Calculated properties

As measured, TaSe2 (P63/mmc) has a volume of 21.75 Å³/atom (diffraction). With optB86b-vdW, we obtain for monoclinic TaSe2 [C2/m] an average volume per atom of 21.8 Å3/atom.

Calculations on rhombohedral ZrTiTe3 [R-3] with DFT (r2SCAN) (remark: the magnetic order is undecided) yield a magnetic moment of 0.00 μB/atom.

Calculations on trigonal CsCu3O2 [P-3m1] with r2SCAN+U yield an enthalpy of formation of -0.89 eV/atom.

With r2SCAN+rVV10, we obtain for LiLa3Y3Al3Se14 [P1] a G of 21 GPa and a Young's modulus E of 56 GPa.

Experiment gives Nb2N (hexagonal, P63/mmc) a band gap of 0 eV (a metal, no gap). With DFT (PBEsol), we obtain for Nb2N [I41/amd] a calculated energy band gap of 0.00 eV.

With hybrid DFT (HSE06), we obtain for cubic TaCu3Po4 [P-43m] a calculated minimum vertical gap between the valence and conduction bands of 2.01 eV.

With DFT (r2SCAN), we obtain for tetragonal ZnGa2GeN4 [I-42m] a ρ_calc of 6.07 g/cm³, a ΔE vs. competing phases of 6 meV/atom and an energy of cohesion of 4.23 eV/atom.

Calculations on monoclinic HfZrSe2S4 [Pm] (carriers: electrons) with HSE06 with spin-orbit coupling where it matters, over all directions yield an electron effective mass m* of 0.68 m₀.

Calculations on SrNi12B6 [R-3m] with r2SCAN, from the optical spectrum yield a Drude plasma frequency of 3.24 eV.

In the lab, LaZnPO (P4/nmm) shows a band gap of 1.5 eV (approximate). Calculations on LaZnPO [P4/nmm] with hybrid DFT (HSE06) yield a calculated minimum vertical gap between the valence and conduction bands of 1.41 eV and a calculated band gap in the presence of spin-orbit coupling of 1.37 eV.

With DFT (r2SCAN), we obtain for the (20-1) surface plane of thortveitite (Sc2Si2O7) a surface formation energy of 1.23 J/m2.

When Rb2NaBiF6 (Fm-3m) is measured, the volume is 18.24 Å³/atom (diffraction). Calculations on monoclinic Rb2NaBiF6 [P21/c] (compare: mixture) with RPBE yield a RPBE equilibrium volume of 20.82 Å3/atom and a ΔEf (RPBE) of -2.582 eV/atom.

Calculations on rhombohedral V3Ru5CuGe [R-3m] with DFT (r2SCAN) yield a B0 of 266 GPa.

With r2SCAN+rVV10, we obtain for cubic MoRuSi [F-43m] a magnetic moment of 0.00 μB/atom.

Calculations on cubic CuSn2S4 [Fd-3m] with r2SCAN+rVV10 yield an enthalpy of formation of -0.45 eV/atom.

Experimentally, SnSe (orthorhombic distorted rock salt) has a band gap of 0.9 eV (300 K, indirect). Calculations on SnSe [R3m] with hybrid DFT (HSE06) yield a calculated energy band gap of 0.31 eV.

With DFT (r2SCAN), we obtain for hexagonal ScAlO3 [P63cm] (temperature: 300, grain: 20) a lattice thermal conductivity along the most conductive direction at 300 K (BTE, r2SCAN) of 18.11 W/m·K, an average lattice thermal conductivity κL at 300 K without isotope scattering (Boltzmann transport equation, r2SCAN) of 17.46 W/m·K, a 4ph scattering rate Γ_4ph normalised by the total rate for heat-carrying modes at 300 K (BTE with r2SCAN force constants) of 4.0 %, a phonon mean free path at 50% cumulative lattice thermal conductivity at 300 K (BTE, r2SCAN) of 61.0 nm, a κL along a at 300 K (BTE, r2SCAN) of 17.10 W/m·K and a r2SCAN lattice thermal conductivity κL in the b direction at 300 K from the phonon Boltzmann equation of 17.10 W/m·K.

Calculations on the (0001) surface plane of hexagonal LiAlB4 [P6/mmm] with DFT (r2SCAN) yield a work function Φ of 1.74 eV.

Calculations on the (111) surface plane of cubic Bi2CdSe4 [Fd-3m] with DFT (r2SCAN) yield a surface formation energy of 0.31 J/m2.

With r2SCAN's bands fitted to HSE06's (with spin-orbit coupling), we obtain for cubic Ag3Ge5P6 [I-43m] (temperature: 900, bands: hse06, carriers: electrons, doping: 19) a SOC-included HSE06 gap of the input bands of 0.90 eV.

With DFT (r2SCAN), we obtain for the (101) surface of Mn4Co4GeSi3 [Pm] a surface formation energy of 1.81 J/m2.

With Boltzmann equation in r2SCAN, we obtain for Co2Al4O9 [P-3c1] (temperature: 300) an average κL at 300 K (BTE, r2SCAN) of 29.04 W/m·K, a lowest directional κL at 300 K (r2SCAN) of 28.0 W/m·K, a ratio of maximum to minimum directional lattice thermal conductivity at 300 K from the Boltzmann transport equation with the r2SCAN functional of 1.06, an average phonon broadening relative to mode frequency at 300 K from the BTE with the r2SCAN functional of 0.56 % and a ratio of coherence conductivity κc to total lattice thermal conductivity κL at 300 K (BTE with the r2SCAN functional) of 2.33 %.

Calculations on hexagonal Hf3Se4 [P63/mmc] with r2SCAN+rVV10 yield a hyperbolic window width ΔE of 0.03 eV, a chroma √(a*² + b*²) of 10, a L* of 65, a CIELAB a* of -2, a CIELAB b* of -9 and a minimum plasma frequency over polarization directions of 1.43 eV.

Calculations on the (22-1) surface plane of monoclinic Hg2WO4 [C2/c] with DFT (r2SCAN) yield a surface formation energy of 0.30 J/m2.

With r2SCAN+rVV10, we obtain for the (210) surface plane of orthorhombic RbAgCdTe2 [Pnma] a surface formation energy of 0.41 J/m2.

With r2SCAN+rVV10, we obtain for orthorhombic CsGa5Sb6 [Pnn2] a ρ_calc of 5.32 g/cm³, a ΔE vs. competing phases of 22 meV/atom and an energy of cohesion of 2.99 eV/atom.

With DFT (r2SCAN), we obtain for the (0001) surface plane of rhombohedral Ag3Au3Ge4Si6P12 [R3m] (remark: may be polar) a surface formation energy of 1.06 J/m2.

Calculations on tetragonal Co4RhIr [P4/mmm] with r2SCAN, quasi-harmonic to first order yield an average linear CTE at 300 K (r2SCAN) of 7.8 ×10⁻⁶ K⁻¹, a mean linear CTE (300–1000 K, r2SCAN) of 8.3 ×10⁻⁶ K⁻¹, a thermodynamic Gruneisen parameter γth at T = 300 K from the r2SCAN meta-GGA of 1.61 and a r2SCAN thermal pressure coefficient at 300 K of 5.17 MPa/K.

With DFT (r2SCAN), we obtain for the (10-11) surface plane of rhombohedral Ni13O14 [R-3] a surface formation energy of 1.27 J/m2.

Calculations on monoclinic B3ON2F [Cm] with r2SCAN+rVV10 yield an enthalpy of formation of -1.94 eV/atom.

Calculations on NiTiO3 [R3c] with DFT (r2SCAN) yield a B0 of 200 GPa.

Calculations on the (103) surface plane of tetragonal Cs2Au [I4/mmm] with r2SCAN+rVV10 (remark: perhaps lowered by a distortion) yield a surface formation energy of 0.17 J/m2.